Calculated properties

compound & symmetry & system & functional & remark & result & observed \\
\hline
orthorhombic MnCoNi2 & No. 47 & (001) biaxial strain, ε∥ = +1.5%, ε⊥ = 0 & r²SCAN+rVV10 & - & density of states within about 0.4 eV of the Fermi energy 0.871 states/eV per atom; highest spin moment of any atom 3.569 Bohr magnetons & - \\
monoclinic H2MnO2 & No. 12 & - & vdW-DF-C09 & - & V/N 8 Å³ per atom & H2MnO2 (P-3m1): volume = 8.20 Å³/atom (300 K, diffraction) \\
monoclinic C2CuN2Se2 & No. 12 & pressurized to 0.5 GPa & SOGGA11 & doubtful & density of states within about 0.2 eV of the Fermi energy 0.420 states/eV per atom; highest spin moment of any atom 0.000 Bohr magnetons & - \\
monoclinic Ba2LaIrO6 & No. 12 & - & vdW-DF-cx & - & net spin moment 0.2 μ_B/atom & - \\